Computed values

compound	symmetry	case	expt.	method	volume per atom [Å3/atom]
In2AlN3	P-3m1	+1.2% [0001] uniaxial strain	-	DFT (PBEsol)	11.2
Li8Se3O	Pm-3m	-	-	DFT (PBEsol)	14.9
fluorite-type SiO2	-	-	SiO2 (P3121): volume = 12.56 Å³/atom (diffraction)	PET-OMat-S (machine-learned potential)	8.0
TiSnC2	P-4m2	-	-	DFT (PBEsol)	14.4
ordered Na0.25Li0.75	Fm-3m	-	-	DFT (PBE)	24.4
GaAs	-	under 6 GPa pressure	GaAs (F-43m) at ambient pressure: volume = 22.59 Å³/atom (diffraction)	GFN1-xTB (tight binding)	22.1
VWN	P4/nmm	-	-	DFT (PBE)	11.2
CaGa2	R-3m	-	-	AM05	23.8
Ta3HfC4	P4/mmm	-	-	DFT (PBE)	11.5
ordered Si0.5Ge0.5	P-3m1	-	-	PET-OMat-S (machine-learned potential)	22.0
B1 HfC	-	+3% [001] uniaxial strain	-	r2SCAN meta-GGA	12.7
ceria (CeO2)	Fm-3m	under 2.5 GPa pressure	CeO2 (Fm-3m) at ambient pressure: volume = 13.19 Å³/atom (295 K, diffraction)	DFT-LDA	12.7
KLuS2	R-3m	-	volume = 24.61 Å³/atom (301 K, diffraction)	DFT (PBEsol)	24.0
B1 LaSb	-	ε_biax = -3% in the (001) plane	unstrained LaSb (Fm-3m): volume = 33.93 Å³/atom (diffraction)	r2SCAN meta-GGA	33.5
gamma-CuBr	F-43m	at 1 GPa	CuBr (F-43m) at ambient pressure: volume = 23.09 Å³/atom (diffraction)	PBE+D3	22.4
fluorite-type AuGa2	-	-	volume = 18.57 Å³/atom (diffraction)	PET-OMat-S (machine-learned potential)	19.8
MgCNi3	Pm-3m	ε_biax = -3.6% in the (001) plane	-	DFT (PBEsol)	10.2
B2 NiAl	Pm-3m	-	volume = 11.96 Å³/atom (diffraction)	DFT (PBEsol)	11.7
TiCu2Al	Fm-3m	under 16 GPa pressure	TiCu2Al (Fm-3m) at ambient pressure: volume = 13.66 Å³/atom (diffraction)	DFT-LDA	11.8
delafossite AgInO2	-	ε_biax = +0.5% in the (0001) plane	unstrained AgInO2 (R-3m): volume = 14.63 Å³/atom (diffraction)	CHGNet 0.3.0 (machine-learned potential)	15.6
B1 RbF	-	-	volume = 22.43 Å³/atom (diffraction)	DFT (PBE)	23.7
Ti2CGe MAX phase	-	under 6 GPa pressure	-	DFT (PBEsol)	12.6
Ca2SeO	P4/mmm	-	-	DFT-LDA	19.4
Al3BP4	P-43m	-	-	WC	18.0